Simulation summary

As measured, GaAs (F-43m) has a volume of 22.59 Å³/atom (diffraction). Calculations on wurtzite GaAs (P6<sub>3</sub>mc, #186) with WC yield a volume of 23.0 Å³ per atom.
With PET-OMat-S (machine-learned potential), we obtain for Sn<sub>3</sub>RhLa (I4mm, #107) an elastic constant C44 of 12.25 GPa, a Poisson's ratio (Hill average) of 0.370, a longitudinal speed of sound in a polycrystal of 3.629 km/s, a transverse speed of sound in a polycrystal of 1.646 km/s and an elastic Debye temperature of 187.5 K.
With MACE-MPA-0 (machine-learned potential), we obtain for TiHf<sub>3</sub>B<sub>4</sub> (Cmmm, #65) a volume of 13.7 Å³ per atom.
Calculations on Zn<sub>3</sub>HgS<sub>3</sub>Se (P3m1, #156) with r²SCAN (remark: without LO-TO splitting) yield a highest zone-center phonon frequency of 336 cm⁻¹.
Calculations on Co<sub>3</sub>Ru<sub>3</sub>WTa (P4mm, #99) with PET-MAD-S 1.6 (machine-learned potential) yield a volume of 13.0 Å³ per atom.
With rigid-ion Morse (force field), we obtain for Sn3SiO8 (R-3) (+3% uniaxial strain along [11-20]) a volume of 10.4 Å³ per atom.
Calculations on Ga4P2AsSb (R3m) with r²SCAN+SOC yield a shear modulus (Hill average) of 45.58 GPa, a Young's modulus (Hill average) of 112.7 GPa, an elastic constant C11 of 137.2 GPa, an elastic constant C12 of 41.92 GPa, an elastic constant C13 of 32.59 GPa and an elastic constant C33 of 153.3 GPa.
Calculations on HgPbTe<sub>2</sub> (R3m, #160) with revPBE+D3(BJ) (remark: doubtful: it includes the strain energy of another functional's geometry) yield a formation energy of 0.00 eV per atom.
Calculations on V<sub>5</sub>BGe<sub>3</sub> (P6<sub>3</sub>/mcm, #193) with PBE yield a largest spin moment on one atom of 0.000 μB.
With PBEsol, we obtain for TiNbSi4 (F222) (+0.8% uniaxial strain along [100]) a lattice constant a of 4.815 Å, a lattice constant b of 8.240 Å, a lattice constant c of 8.569 Å, a density of 4.945 g/cm³, a mean distance to the nearest neighbour of 2.537 Å and a shortest distance from Si to its first shell of neighbours of 2.520 Å.
Calculations on AgH4GaO4 (P2/m) with HSE06@PBE yield a computed smallest direct gap of 2.803 eV.
With PBEsol, we obtain for Nd2V2O7 (Fd-3m) (+3% biaxial strain in the (001) plane) a spin polarisation near the Fermi level of 99.02 %, a largest spin moment on one atom of 2.871 μB and a mean in-plane stress, positive in tension of 9.007 GPa.
Calculations on AlGa<sub>2</sub>PAs<sub>2</sub> (Imm2, #44) ((001) in-plane biaxial strain of +1%) with PBE (remark: doubtful) yield a mean electronic relative permittivity of 11.67 and a long-wavelength refractive index (mean over directions) of 3.416.
With PBEsol, we obtain for AgCu<sub>2</sub>F<sub>4</sub> (Cmmm, #65) a net magnetic moment of 0.14 μB per atom.
Calculations on TiFeLa<sub>2</sub>O<sub>6</sub> (P4/mmm, #123) with CHGNet 0.3.0 (machine-learned potential) yield a lowest optical phonon at the zone centre (negative if imaginary) of -226.8 cm⁻¹.
With PBE, we obtain for Li<sub>6</sub>CS (P-6m2, #187) a volume of 12.3 Å³ per atom.